First-principles data

Li2CuAs (space group Fm-3m, No. 225) (on the lattice of Li2NaAs) was studied in PBE+D4 (remark: without LO-TO splitting), where its highest optical phonon frequency at Γ equals 299 1/cm. Within r²SCAN, K2Co2P2O9 (space group P-1, No. 2) is found to have a largest single-site spin moment (m_max) of 2.900 Bohr magnetons. Within PBE, In2TaVO8 (space group Amm2, No. 38) (+2.4% uniaxial strain along [010]) is found to have a computed energy band gap of 3.13 eV. NiLiSe2S2 (space group P2/m, No. 10) was studied in PBEsol, where its density of states within about 0.2 eV of the Fermi energy equals 0.552 states/eV per atom. Within r²SCAN, SrYCoO4 (space group Cmmm) (Amm2 order with 67% unlike pairs) (remark: doubtful: the run may have ended in a false, metastable or unconverged electronic or spin state) is found to have a magnetic moment of 0.28 μB per atom. GaAl2BN4 (space group Pmm2, No. 25) (at 2 GPa) was studied in rev-vdW-DF2, where its m_h* (harmonic average over directions) equals 1.504 m_0. In2BAlSb4 (space group P-4m2, No. 115) was studied in MACE-MPA-0 (machine-learned potential), where its V/N equals 29.7 A^3/atom. Within PBE+D3(BJ), demicheleite-(Br) (bismuth sulfide bromide) is found to have a V/N of 26.8 A^3/atom. Measurements on it find a volume of 26.00 Å³/atom (diffraction). Cu2AlGaS4 (space group I-4) (-1% biaxial strain in the (001) plane) was studied in PBE, where its computed minimum direct energy gap equals 1.141 eV. Within PBEsol, Al2MnCo (space group P4/mmm, No. 123) is found to have a magnetic moment of 0.54 μB per atom. Fe3Ni (space group Fm-3m) (at 6 GPa) was studied in PBEsol (remark: doubtful), where its density of states within about 0.2 eV of the Fermi energy equals 1.245 states/eV per atom. Within PBE, Fe2PtNi (space group Pmmm, No. 47) is found to have a ΔH_f of -0.15 eV/atom. Within LAK, Li2MnN2 (space group P-3m1, No. 164) (-0.75% uniaxial strain along [1-100]) is found to have a magnetic moment of 0.60 μB per atom. Within PBEsol, HfWO5 (space group Pmma, No. 51) (at 2.5 GPa) is found to have a V/N of 12.3 A^3/atom. Within PBE, BeSe (beryllium selenide) (space group P4_2/mnm, No. 136) is found to have a V/N of 18.2 A^3/atom. CuPt-ordered Ga2PAs (space group R3m) was studied in HSE06@PBE, where its computed energy band gap equals 1.51 eV. Measurements on Ga2PAs (alloy, F-43m) find a band gap of 2.0 eV (300 K). Within PBE, PbSrCrBiSe6 (space group F-43m) (on the lattice of BaSrCrBiSe6) is found to have a computed energy band gap of 0.00 eV. Within r²SCAN, zincblende cadmium telluride is found to have a m_h* (harmonic average over directions) of 0.207 m_0. As measured, it has a hole mass of 0.66 m_e (zincblende). ordered LiTa0.5Nb0.5O3 (space group R-3, No. 148) was studied in MACE-MPA-0 (machine-learned potential) (remark: without LO-TO splitting), where its highest optical phonon frequency at Γ equals 883 1/cm. KLaHf2O6 (space group I-42m, No. 121) (+1.5% uniaxial strain along [001]) was studied in PBEsol, where its lattice parameter along the a axis equals 5.663 Å, its lattice constant c equals 8.447 Å, its calculated density equals 7.734 g/cm³, its average nearest-neighbor distance ⟨d_NN⟩ equals 2.185 Å, its shortest center-to-vertex distance in the K coordination polyhedron equals 2.772 Å and its longest center-to-vertex distance in the K coordination polyhedron equals 3.532 Å. full-Heusler MnNi2Sn was studied in revPBE+SOC, where its magnetic moment equals 1.02 μB per atom. In the lab, it shows a saturation moment per atom of 1.012 μB (saturation magnetisation). Within PET-OMat-S (machine-learned potential), Pb2Si3 (space group C2/m, No. 12) is found to have a V/N of 27.7 A^3/atom. Within HSE06@PBE, trigonal Se (space group P3221) (at 4 GPa) is found to have a computed energy band gap of 0.88 eV. Experiment gives Se (hexagonal, P3121) at ambient pressure a band gap of 1.74 eV (300 K, direct). Within PBE, SrB6 (strontium hexaboride) (space group Pm-3m, No. 221) is found to have a calculated density of 3.421 g/cm³, an average nearest-neighbor distance ⟨d_NN⟩ of 1.903 Å, a lattice parameter along the a axis of 4.199 Å and a Sr-site bond length averaged over the 24 nearest neighbours of 3.089 Å. In experiments on it, the density is 3.44 g/cm³ (cubic) and a = 4.2 Å (CaB6 type (D21)). Cd6S3Se2Te (space group Cm) (-1% uniaxial strain along [001]) was studied in HSE06@PBE, where its computed minimum direct energy gap equals 1.320 eV. Within PBE, Na2H2AsI (space group Pm, No. 6) (remark: doubtful) is found to have an electron effective mass m* of 0.06 m_0. MoW3S6Se2 (space group Cm) (-0.8% uniaxial strain along [001]) was studied in PBE+D3(BJ), where its m_h* (harmonic average over directions) equals 0.729 m_0, its E_strain equals 0.861 meV per atom and its uniaxial normal stress (compression negative) equals -1.826 GPa. LiAgCO3 (space group P1) (P1 order with 50% unlike pairs) was studied in PBEsol+D3 (remark: doubtful: it relaxed to a cell whose proportions differ from the given one's by over 8%), where its ΔH_f equals -1.33 eV/atom. Within optB88-vdW, Mn3SnN (space group R-3m, No. 166) (+2.4% biaxial strain in the (0001) plane) is found to have a density of states within about 0.4 eV of the Fermi energy of 0.725 states/eV per atom and a largest single-site spin moment (m_max) of 2.668 Bohr magnetons. In experiments on unstrained Mn3SnN (T1 tetragonal (c/a > 1)), the ordered moment is 3.5 μB (for Mn, Mn(III) site, approximate, preliminary data, neutron diffraction). Within PBE, ordered CdSe0.5Te0.5 (space group R-3m, No. 166) is found to have a V/N of 26.2 A^3/atom. Within LDA, ordered Mg0.5Hg0.25Zn0.25O (space group P4/mmm, No. 123) is found to have a density of states within about 0.2 eV of the Fermi energy of 0.103 states/eV per atom. Within LDA, Cd2ZnSe3 (space group I-4m2) (+3% biaxial strain in the (001) plane, other dimensions held) is found to have a computed minimum direct energy gap of 0.387 eV. Measurements on unstrained Cd2ZnSe3 (alloy, P63mc) find a band gap of 1.99 eV (295 K, photoluminescence).